Calculated properties

r2SCAN gives Ni3Sn-type Ti₃In a volume of 18.0 Å³/atom.

r2SCAN gives Ba₂ZnGe₂O₇ (No. 113) a volume of 16.2 Å³/atom.

Measurements on ZnTe (F-43m) find a volume of 28.22 Å³/atom (diffraction). r2SCAN+rVV10 predicts that zincblende ZnTe has a volume of 28.1 Å³/atom.

r2SCAN+rVV10 predicts that Cu₃SiTe₄ (No. 121) has a volume of 25.2 Å³/atom.

r2SCAN predicts that Ti5CN4 (R-3m) has a volume of 9.6 Å³/atom.

r2SCAN gives ScZr₃Sb₂ (No. 107) a volume of 22.8 Å³/atom.

r2SCAN+rVV10 predicts that V₆AlGe (No. 200) has a volume of 13.4 Å³/atom.

r2SCAN predicts that HfTi4N4 (C2/m) has a volume of 11.1 Å³/atom.

Experiment gives TaGe2 (P6222) a volume of 15.79 Å³/atom (diffraction). r2SCAN predicts that TaGe₂ (No. 180) has a volume of 16.0 Å³/atom.

r2SCAN gives Ti₃VC₄ (No. 65) a volume of 9.8 Å³/atom.

r2SCAN predicts that La₈Bi₅Te (No. 82) has a volume of 34.3 Å³/atom.

r2SCAN+rVV10 gives Mg₂ZnS₃ (No. 9) a volume of 21.4 Å³/atom.

r2SCAN+rVV10 gives In8SbAs7 (F-43m) a volume of 28.9 Å³/atom.

r2SCAN predicts that TaAs (No. 109) has a volume of 17.3 Å³/atom.

r2SCAN predicts that Hf4AgZn (P4/mmm) has a volume of 20.0 Å³/atom.

r2SCAN predicts that Sc₆Co₂Si (No. 71) has a volume of 19.0 Å³/atom.